DFT results

tetragonal hafnium oxide, at 9 GPa
functional: DFT-LDA
cell volume per atom: 10.1 Å³/atom
expt.: HfO2 (P21/c) at ambient pressure: volume = 11.53 Å³/atom (diffraction)

α-tungsten trioxide (P4/nmm, #129)
functional: DFT (PBE)
energy per atom referenced to the P1 structure: -37.22 meV/atom

NbSi6C7 (R3m, #160)
functional: r2SCAN+rVV10
density of states N(E) averaged over approximately EF ± 0.4 eV: 0.158 states/eV per atom

CaTl2C2 (P-3m1, #164)
functional: DFT-LDA
remark: doubtful: it includes the strain energy of another functional's geometry
E_form: 0.93 eV atom⁻¹